DFT-r2SCAN gives ZrZnK2S4 (P2/m, #10) an atomic volume of 22.8 Å³ per atom.
SevenNet-l3i5 (machine-learned potential) gives Al4HfTiO10 (Amm2) an atomic volume of 10.9 Å³ per atom.
DFT-r2SCAN gives Ba8Si3GeO16 (Pm) an atomic volume of 16.2 Å³ per atom.
DFT-HSE06 gives CuNi2 (P-3m1, #164) (remark: doubtful) an atomic volume of 11.4 Å³ per atom.
rVV10 gives rhombohedral Bi2Se3 (R-3m) (+2.4% uniaxial strain along [11-20]) an atomic volume of 30.2 Å³ per atom. In experiments on unstrained Bi2Se3 (R-3m), the volume is 28.38 Å³/atom (diffraction).
PET-MAD-S 1.6 (machine-learned potential) gives ZnSc2Cd (P4/mmm, #123) an atomic volume of 20.2 Å³ per atom.
DFT (LDA) predicts that Cd2RhMg3 (P4/mmm, #123) has an atomic volume of 17.5 Å³ per atom.
DFT (LDA) gives Au5Ta (C2/m, #12) (at a pressure of 6 GPa) an atomic volume of 16.3 Å³ per atom.